Within MACE-MPA-0 (machine-learned potential), Pd2Bi (Cmc21) (on the lattice of Pd2Sb) is found to have an arithmetic mean of the Voigt and Reuss shear moduli of 24.45 GPa, an aggregate Young's modulus Y (VRH) of 69.83 GPa, a Poisson's ratio (Voigt–Reuss–Hill average) of 0.428, a longitudinal sound speed in the polycrystalline material of 3.885 km/s, a transverse sound velocity v$_{t}$ of the polycrystalline aggregate of 1.376 km/s and a Θ$_{D}$ (elastic) of 177.4 K. Within SOGGA, Mo$_{2}$IrPt$_{5}$ (Amm2) (+2% biaxial strain in the (001) plane, other dimensions held) is found to have a DOS within ~0.2 eV of E$_{F}$ of 0.830 states/eV per atom, a strain energy of 24.81 meV/atom and an average in-plane normal stress (+ tensile, − compressive) of 12.97 GPa. TiRhPtCu (Pmmm) was studied in SG4, where its heat of formation equals -0.67 eV/atom. Within r²SCAN, Nb$_{3}$Au$_{2}$ (I4/mmm) (-3% uniaxial strain along [001]) is found to have an a-axis length of 3.435 Å, a c of 14.83 Å, a mass per unit volume of 12.77 g/cm^3, a mean distance to the closest neighbouring atom of 2.842 Å, a smallest first-neighbour distance of gold of 2.839 Å and a maximum first-shell Au–neighbour separation r$_{max}$ of 3.435 Å. In the lab, unstrained Nb3Au2 (I4/mmm) shows a = 3.38, c = 15.18 Å (diffraction). Ga$_{2}$AlN$_{2}$P (P3m1) (at 20 GPa) was studied in r2SCAN+rVV10, where its DOS within ~0.2 eV of E$_{F}$ equals 0.093 states/eV per atom. Within r²SCAN, TaNbO$_{5}$ (Cm) (+1.5% shear strain between [001] and [010]) (remark: doubtful: it relaxed to a cell whose proportions differ from the given one's by over 8%) is found to have a strain energy of 0.335 meV/atom and a shear stress τ of 0.317 GPa. Within r²SCAN, NiAg$_{2}$Mn$_{2}$O$_{6}$ (R3) (at 4 GPa) is found to have a total magnetic moment per atom of 0.18 μ_B/atom. K2CdH4 (I4/mmm) was studied in PBEsol, where its static k value equals 13.6. Si$_{2}$C$_{3}$ (C2/m) (+2% uniaxial strain along [100]) was studied in PBEsol+D3(BJ), where its average volume per atom equals 10.0 Å³/atom. Cu$_{2}$AuIn (P4/mmm) was studied in PET-OMat-S (machine-learned potential), where its heat of formation equals -0.05 eV/atom. Within HSE06, Ag$_{2}$Sb$_{2}$SeS$_{5}$ (Cm) (at 1.5 GPa) is found to have a calculated band gap of 0.00 eV. InAl$_{4}$BP$_{6}$ (Cm) was studied in rMS-RPBEl, where its heat of formation equals -0.39 eV/atom.